According to HSE06, Hg3(AsO4)Br (space group P213) has a theoretical Eg of 3.01 eV.
According to r²SCAN+U, ZnV2O6 (space group I41/amd) has a theoretical Eg of 2.87 eV. In the lab, ZnV2O6 (C2/m) shows a band gap of 2.09 eV (powder, diffuse reflectance).